Compound	Space group	System	observed	Method	Remark	Result
hcp magnesium	-	-	highest zone-centre phonon = 7.23 THz, or 241 cm⁻¹ (hcp, 290 K, Γ3+ mode, from force-constant fit to measured phonon data)	PBEsol, harmonic, on the crystal relaxed again in that	without LO-TO splitting	highest-frequency Γ mode without LO–TO splitting 252 cm⁻¹
B1 yttrium nitride	-	r2SCAN-optimized structure	smallest direct gap = 1.45 eV (powder, optical absorption edge)	PBEsol-1/2	-	theoretical smallest direct gap 2.37 eV
B2 RhSc	-	-	formation enthalpy = -189 kJ/mol	rev-vdW-DF2	-	ΔE$_f$ -1.04 eV atom⁻¹
pyrite-type RhSe2	Pa-3	-	a = 5.982 Å (diffraction)	optB88-vdW	-	cell parameter a 6.105 angstrom
nickel sulfate (NiSO$_4$)	Cmcm, #63	-	-	AM05	-	theoretical energy gap 0.75 eV
tetragonal Pb$_2$CsBr$_5$	-	-	-	revPBE+D3	-	single-crystal elastic constant C33 14.6 GPa; single-crystal elastic constant C44 9.4 GPa; single-crystal elastic constant C66 16.3 GPa
NaBrO3	P213	-	formation enthalpy = -334.1 kJ/mol, or -0.6925 eV/atom (298.15 K, National Bureau of Standards evaluation of thermochemical measurements)	SCAN	-	ΔE$_f$ -0.66 eV atom⁻¹
hcp technetium	P6$_3$/mmc, #194	-	longitudinal speed of sound = 6220 m/s (hcp, polycrystal, 298 K), transverse speed of sound = 3270 m/s, or 3.27 km/s (hcp, polycrystal, 298 K), Debye temperature = 411 K (A3)	LDA	-	sound velocity, longitudinal 6.84 km/s; v$_T$ 3.64 km/s; θ$_D$ 505 K